Calculated properties

Within r2SCAN meta-GGA, NaZnVO<sub>4</sub> in Pc is found to have a theoretical electronic band gap of 3.61 eV.
Within HSE06 hybrid DFT, GeI<sub>2</sub> in R-3m is found to have a theoretical electronic band gap of 2.62 eV. As measured, GeI2 (P-3m1) has a band gap of 2.59 eV (optical measurement).
Within HSE06 hybrid DFT, Be<sub>10</sub>P<sub>2</sub>Se<sub>7</sub> in I-4m2 is found to have a theoretical electronic band gap of 2.12 eV.
Within HSE06 hybrid DFT, KSnSb in R3m is found to have a theoretical electronic band gap of 0.73 eV. In experiments on KSnSb (P63mc), the optical gap is 0.54 eV (from a Tauc plot for an indirect gap, at an unstated temperature, by diffuse reflectance).
Na<sub>2</sub>SrHgSb<sub>2</sub> in Pmn2<sub>1</sub> was studied in HSE06 hybrid DFT, where its theoretical electronic band gap equals 0.55 eV.
ThCoSi in P4/nmm was studied in r2SCAN meta-GGA, where its theoretical electronic band gap equals 0.00 eV.
Within r2SCAN meta-GGA, LiCa<sub>3</sub>Ag<sub>2</sub>P<sub>3</sub> in Amm2 is found to have a theoretical electronic band gap of 0.81 eV.
Within DD-r²SCANH with spin-orbit coupling, Ba<sub>2</sub>NI in P-3m1 is found to have a theoretical electronic band gap of 2.67 eV.
LuHgSeI in Cmcm was studied in r²SCAN+D4, where its theoretical electronic band gap equals 1.29 eV.
Cd<sub>3</sub>(BO<sub>3</sub>)<sub>2</sub> in C2/m was studied in HSE06 hybrid DFT, where its theoretical electronic band gap equals 2.65 eV.
InTeCl in Pmmn was studied in DFT (PBE), where its theoretical electronic band gap equals 0.12 eV.
SrZn<sub>2</sub>O<sub>3</sub> in Cmc2<sub>1</sub> was studied in r2SCAN meta-GGA, where its theoretical electronic band gap equals 2.12 eV.
Within HSE06 hybrid DFT, Mn<sub>2</sub>As in P4/nmm is found to have a theoretical electronic band gap of 0.00 eV.
Within HSE06+D3, Na3AlP2 in Ibam is found to have a theoretical electronic band gap of 2.29 eV.
Bi2S3 in P63mc was studied in evGW0, where its theoretical electronic band gap equals 1.44 eV. Experiment gives Bi2S3 (Pnma) a band gap of 1.3 eV (direct).
GaTeBr in P3m1 (start: r²SCAN) was studied in GW (G0W0@r²SCAN), where its theoretical electronic band gap equals 3.10 eV.